Simulation summary

Q: What does HSE06 hybrid DFT give for monoclinic purple tungsten oxide?
A: The volume is 13.1 Å³/atom.
Experiment gives W18O49 (P2/m) a volume of 13.16 Å³/atom (diffraction).

Task: estimate the DFT (PBEsol) result for LaAuSnS3 in Cmcm.
Answer: m_e* 0.44 mₑ